YAlO3 (R-3c), +1.2% biaxial strain in the (0001) plane | DFT-HSE06 | lattice constant a 5.316 Å | lattice constant c 12.55 Å | density 5.317 g/cm³ | mean distance to the nearest neighbour 1.971 Å | shortest distance from Al to its first shell of neighbours 1.902 Å | longest distance from Al to its first shell of neighbours 1.902 Å; vs experiment: YAlO3 (orthorhombic, Pnma): density 5.35 g/cm³ (single crystal, undoped)
InAl2PAs2 (Imm2, no. 44), at 1 GPa | DFT-r2SCAN | lattice constant a 4.050 Å | lattice constant b 12.10 Å | lattice constant c 5.726 Å | density 4.138 g/cm³ | mean distance to the nearest neighbour 2.415 Å | shortest distance from Al to its first shell of neighbours 2.353 Å
Co2AgAl (P3m1, no. 156), -1% uniaxial strain parallel to [1-100] | DFT-r2SCAN | lattice constant a 2.694 Å | lattice constant c 8.451 Å | density 7.844 g/cm³ | mean distance to the nearest neighbour 2.513 Å | shortest distance from Ag to its first shell of neighbours 2.694 Å | longest distance from Ag to its first shell of neighbours 2.804 Å
Ca4OS3 (Pmn21, no. 31) | DFT-HSE06 | lattice constant a 9.082 Å | lattice constant b 7.890 Å | lattice constant c 5.639 Å | density 2.240 g/cm³ | mean distance to the nearest neighbour 2.436 Å | shortest distance from O to its first shell of neighbours 2.270 Å
3R-MoSe2, (0001) plane strained biaxially by +1.2% | r2SCAN+D3(BJ) | lattice constant a 3.345 Å | lattice constant c 19.31 Å | density 6.759 g/cm³ | mean distance to the nearest neighbour 2.535 Å | shortest distance from Mo to its first shell of neighbours 2.535 Å | longest distance from Mo to its first shell of neighbours 2.536 Å; vs experiment: unstrained MoSe2 (3-layer polytype, R3m): a = 3.292, c = 19.392 Å (powder); unstrained MoSe2 (P63/mmc): density 6.9 g/cm³
As4Se5 (P21/m, no. 11), at 6 GPa | r2SCAN+D3(BJ) | lattice constant a 7.015 Å | lattice constant b 7.640 Å | lattice constant c 7.854 Å | density 5.589 g/cm³ | mean distance to the nearest neighbour 2.380 Å | shortest distance from As to its first shell of neighbours 2.370 Å
GeF2 (P212121, no. 19) | rVV10 (remark: doubtful) | lattice constant a 4.558 Å | lattice constant c 7.887 Å | mean distance to the nearest neighbour 1.928 Å; vs experiment: a = 4.682, b = 5.158, c = 8.312 Å (diffraction, on the paper's own axes)
HfZr2N (C2, no. 5) | DFT-r2SCAN | lattice constant a 5.609 Å | lattice constant b 9.789 Å | lattice constant c 5.245 Å | density 8.649 g/cm³ | mean distance to the nearest neighbour 2.250 Å | β of the conventional cell 90.79 °
MgCdPd3Si (R3m) | DFT-r2SCAN | lattice constant a 5.467 Å | lattice constant c 11.24 Å | density 8.287 g/cm³ | mean distance to the nearest neighbour 2.567 Å | shortest distance from Si to its first shell of neighbours 2.450 Å | longest distance from Si to its first shell of neighbours 2.450 Å
Ag3NbSe2Te2 (Cmm2, no. 35) | DFT-r2SCAN | lattice constant a 8.676 Å | lattice constant b 9.181 Å | lattice constant c 6.302 Å | density 5.489 g/cm³ | mean distance to the nearest neighbour 2.591 Å
NiCuIn4 (P4/mmm, no. 123), at 1.5 GPa | DFT-r2SCAN | lattice constant a 4.364 Å | lattice constant c 6.212 Å | density 8.160 g/cm³ | mean distance to the nearest neighbour 2.664 Å | shortest distance from Cu to its first shell of neighbours 2.701 Å | longest distance from Cu to its first shell of neighbours 2.701 Å
K2Na2TiTe4 (C222, no. 21), (100) plane strained biaxially by -1% | DFT-HSE06 | lattice constant a 7.065 Å | lattice constant b 14.57 Å | lattice constant c 7.223 Å | density 3.048 g/cm³ | mean distance to the nearest neighbour 2.934 Å | shortest distance from Na to its first shell of neighbours 3.025 Å
CaCd2Zn2Te5 (R3m, no. 160) | DFT-HSE06 | lattice constant a 4.552 Å | lattice constant c 57.36 Å | density 5.002 g/cm³ | mean distance to the nearest neighbour 2.756 Å
AlB2N3 (Cm, no. 8), -1% uniaxial strain parallel to [100] | r2SCAN+rVV10 | lattice constant a 5.671 Å | lattice constant b 2.631 Å | lattice constant c 7.008 Å | density 2.948 g/cm³ | mean distance to the nearest neighbour 1.535 Å | shortest distance from Al to its first shell of neighbours 1.824 Å
CuPt-ordered In0.5Al0.5P, at 6 GPa | DFT-r2SCAN | lattice constant a 3.929 Å | lattice constant c 19.31 Å | density 3.933 g/cm³ | mean distance to the nearest neighbour 2.360 Å | shortest distance from Al to its first shell of neighbours 2.307 Å | longest distance from Al to its first shell of neighbours 2.369 Å
CsVN2 (Fd-3m, no. 227) | DFT-r2SCAN | lattice constant a 8.317 Å | density 4.892 g/cm³ | mean distance to the nearest neighbour 2.213 Å
Mg2RuGa3 (R-3m), -2% biaxial strain in the (0001) plane | DFT-r2SCAN | lattice constant a 5.130 Å | lattice constant c 12.56 Å | density 6.243 g/cm³ | mean distance to the nearest neighbour 2.689 Å | shortest distance from Ga to its first shell of neighbours 2.565 Å | longest distance from Ga to its first shell of neighbours 3.051 Å
Pb3CdS2Se2 (R3m, no. 160), -3% uniaxial strain parallel to [11-20] | DFT-HSE06 | lattice constant a 4.274 Å | lattice constant c 41.70 Å | density 7.462 g/cm³ | mean distance to the nearest neighbour 2.836 Å | shortest distance from Pb to its first shell of neighbours 2.790 Å | longest distance from Pb to its first shell of neighbours 3.284 Å
BaS2 (I4/mcm) | DFT-r2SCAN | lattice constant a 6.363 Å | lattice constant c 8.208 Å | density 4.027 g/cm³ | mean distance to the nearest neighbour 2.494 Å; vs experiment: BaS2 (YbS2 type, C2/c): density 3.84 g/cm³ (single crystal, X-ray density, X-ray diffraction)
Ti6Nb2VZn3 (Cmmm, no. 65), (001) plane strained biaxially by +2.4% | DFT-r2SCAN | lattice constant a 4.652 Å | lattice constant b 13.99 Å | lattice constant c 6.017 Å | density 6.106 g/cm³ | mean distance to the nearest neighbour 2.738 Å | shortest distance from V to its first shell of neighbours 2.712 Å
NaMgSb (P4/nmm) | DFT-r2SCAN | lattice constant a 4.644 Å | lattice constant c 7.622 Å | density 3.415 g/cm³ | mean distance to the nearest neighbour 2.987 Å | mean distance from Sb to its 9 nearest neighbours 3.164 Å; vs experiment: a = 4.653, c = 7.64 Å (diffraction)
hexagonal CrSi2, -3.6% uniaxial strain parallel to [0001] | DFT-r2SCAN | lattice constant a 4.404 Å | lattice constant c 6.089 Å | density 5.269 g/cm³ | mean distance to the nearest neighbour 2.394 Å | shortest distance from Cr to its first shell of neighbours 2.395 Å | longest distance from Cr to its first shell of neighbours 2.544 Å; vs experiment: unstrained CrSi2 (C40, P6222): a = 4.43, c = 6.36 Å, density 4910 kg/m³
ordered P2Se0.5S0.5 (P-1, no. 2) | r2SCAN+rVV10 | lattice constant a 5.724 Å | lattice constant b 6.492 Å | lattice constant c 7.996 Å | density 2.820 g/cm³ | mean distance to the nearest neighbour 2.208 Å
ordered Pd2Si0.5Ge0.5 (Imma, no. 74) | DFT-PBEsol | lattice constant a 5.294 Å | lattice constant b 5.302 Å | lattice constant c 12.60 Å | density 9.884 g/cm³ | mean distance to the nearest neighbour 2.385 Å